Calculated properties

According to r²SCAN, cubic GdYH3 (Fd-3m, cubic) (remark: the magnetic order is undecided) has a maximum local moment m_max of 6.96 μB, a μ0M of 0.00 T, a spin polarization ratio at the Fermi energy (absolute value) of 0.0 % and an energy gain of the FM state over the most stable alternative spin configuration of -2 meV per magnetic atom. According to r²SCAN, orthorhombic HfCrB4 (Pbam, orthorhombic) (remark: the magnetic order is undecided) has a maximum local moment m_max of 1.15 μB, a μ0M of 0.27 T and a spin polarization ratio at the Fermi energy (absolute value) of 24 %. According to r²SCAN+U, CaFe2O4 (C2221) has a maximum local moment m_max of 3.69 μB, a μ0M of 0.00 T and an energy gain of the FM state over the most stable alternative spin configuration of -290 meV per magnetic atom. Measurements on CaFe2O4 (Pnma) find an ordered moment of 4 μB (for Fe, 4.2 K). At the r²SCAN+U level, rhombohedral Rb2Mn3F6 (R-3m, rhombohedral) (remark: the magnetic order is undecided) shows a maximum local moment m_max of 4.59 μB, a μ0M of 0.00 T and an energy gain of the FM state over the most stable alternative spin configuration of -92 meV per magnetic atom. According to PBE, Mn3GaC (R-3m) has a maximum local moment m_max of 1.49 μB, a μ0M of 0.00 T, a spin polarization ratio at the Fermi energy (absolute value) of 0.0 % and an energy gain of the FM state over the most stable alternative spin configuration of -5 meV per magnetic atom. Measurements on Mn3GaC (Pm-3m) find a saturation moment per atom of 0.6622 μB (powder, in a saturating field, 4.2 K, high-field magnetisation). Measurements on Mn3GaC (cubic perovskite type, Pm-3m) find an ordered moment of 1.8 μB (for Mn, 4.2 K, antiferromagnetic state, neutron diffraction). At the r²SCAN level, orthorhombic V3NF5 (Pmn2_1, orthorhombic) shows a maximum local moment m_max of 1.80 μB, a μ0M of 0.00 T and an energy gain of the FM state over the most stable alternative spin configuration of -5.1 meV per magnetic atom. According to r²SCAN, orthorhombic Ba7NiIn2 (Imm2, orthorhombic) has a maximum local moment m_max of 0.26 μB, a μ0M of 0.02 T, a spin polarization ratio at the Fermi energy (absolute value) of 34 % and an energy gain of the FM state over the most stable alternative spin configuration of 15 meV per magnetic atom. According to r²SCAN, tetragonal Nb3MnCo4B2 (P4/mbm, tetragonal) has a maximum local moment m_max of 1.14 μB, a μ0M of 0.39 T and a spin polarization ratio at the Fermi energy (absolute value) of 70 %. At the r²SCAN+U level, monoclinic FeHPO3 (iron(II) phosphite) (C2/m, monoclinic) shows a maximum local moment m_max of 3.49 μB, a μ0M of 0.00 T and an energy gain of the FM state over the most stable alternative spin configuration of -2 meV per magnetic atom. According to r²SCAN, monoclinic Ca2MnOsO6 (P2_1/c, monoclinic) has a maximum local moment m_max of 3.07 μB, a μ0M of 0.10 T and a spin polarization ratio at the Fermi energy (absolute value) of 100 %. According to r²SCAN+U, trigonal NiZrWO6 (P312, trigonal) has a maximum local moment m_max of 1.75 μB, a μ0M of 0.00 T and an energy gain of the FM state over the most stable alternative spin configuration of -2.7 meV per magnetic atom. At the r²SCAN level, tetragonal MoIrPtAl7 (I4mm, tetragonal) shows a maximum local moment m_max of 0.81 μB, a μ0M of 0.07 T, a spin polarization ratio at the Fermi energy (absolute value) of 1 % and an energy gain of the FM state over the most stable alternative spin configuration of 9 meV per magnetic atom. At the r²SCAN+rVV10 level, tetragonal Cs2MoCl6 (cesium hexachloromolybdate(IV)) (I4/mmm, tetragonal) shows a maximum local moment m_max of 1.34 μB and a μ0M of 0.00 T. At the r²SCAN level, monoclinic Mn2CoH7 (C2, monoclinic) shows a maximum local moment m_max of 3.39 μB, a μ0M of 0.00 T and an energy gain of the FM state over the most stable alternative spin configuration of -152 meV per magnetic atom. At the r²SCAN level, monoclinic AgCdF4 (C2/m, monoclinic) shows a maximum local moment m_max of 0.58 μB, a μ0M of 0.00 T and an energy gain of the FM state over the most stable alternative spin configuration of -3 meV per magnetic atom. At the r²SCAN level, monoclinic Th2Co9Ni8 (C2/m, monoclinic) shows a maximum local moment m_max of 1.91 μB, a μ0M of 0.88 T, a spin polarization ratio at the Fermi energy (absolute value) of 59 % and an energy gain of the FM state over the most stable alternative spin configuration of 115 meV per magnetic atom.